Calculated properties

Ag3KS2 (space group P-3m1); hybrid DFT (HSE06); average volume per atom: 29.8 Å^3/atom
Cs4N9Br (space group Im-3); DFT (r2SCAN); average volume per atom: 24.3 Å^3/atom
SnInI3 (space group R-3); r²SCAN+rVV10; average volume per atom: 43.4 Å^3/atom
ZnHgPt2 (space group P4/mmm); DFT (r2SCAN); average volume per atom: 15.9 Å^3/atom
Nd2BaS4 (space group I-42d); DFT (r2SCAN); average volume per atom: 24.8 Å^3/atom
HC(NH2)2SnBr3 (space group Amm2); r²SCAN+rVV10; average volume per atom: 17.4 Å^3/atom
AlTcSc2 (space group P4/mmm); DFT (r2SCAN); average volume per atom: 18.0 Å^3/atom
Mn5CaAs4 (space group C2/m); DFT (r2SCAN); average volume per atom: 20.2 Å^3/atom
SrIn4 (space group I4/mmm); DFT-PBEsol; average volume per atom: 28.4 Å^3/atom
HfTiO4 (space group P2/c); DFT (r2SCAN); average volume per atom: 11.1 Å^3/atom
IrMo2B2 (space group Immm); r²SCAN+rVV10; average volume per atom: 11.2 Å^3/atom; vs expt.: IrMo2B2 (Pnnm): volume = 11.20 Å³/atom (diffraction)
ScOI (scandium oxyiodide) (space group P4/nmm); optB86b-vdW; average volume per atom: 20.8 Å^3/atom
Rh4HfCaSi4 (space group P4/mmm); DFT (r2SCAN); average volume per atom: 15.8 Å^3/atom
Li2KAs (space group Pmmn); hybrid DFT (HSE06); average volume per atom: 23.2 Å^3/atom
AgAuI2 (space group C2); DFT (LDA); average volume per atom: 28.8 Å^3/atom
Ti2HfS6 (space group C2/m); DFT (r2SCAN); average volume per atom: 21.4 Å^3/atom
Ba2LaN2Cl (space group Pc); r²SCAN+rVV10; average volume per atom: 23.9 Å^3/atom
Al3Ga2 (space group P4/mmm); DFT (r2SCAN); average volume per atom: 16.9 Å^3/atom
NaNbSi2O7·3H2O (space group P1); DFT (r2SCAN); average volume per atom: 9.8 Å^3/atom
CuTiSb (space group P63/mmc); DFT (r2SCAN); average volume per atom: 16.9 Å^3/atom
Cd3Te2I2 (space group P-4m2); r²SCAN+rVV10; average volume per atom: 37.5 Å^3/atom
MnHgS2 (space group R3m); r²SCAN+rVV10; average volume per atom: 23.3 Å^3/atom
AgLi2B (space group P3m1); DFT (r2SCAN); average volume per atom: 14.0 Å^3/atom
ZrCuTlTe3 (space group P21/m); DFT (r2SCAN); average volume per atom: 29.9 Å^3/atom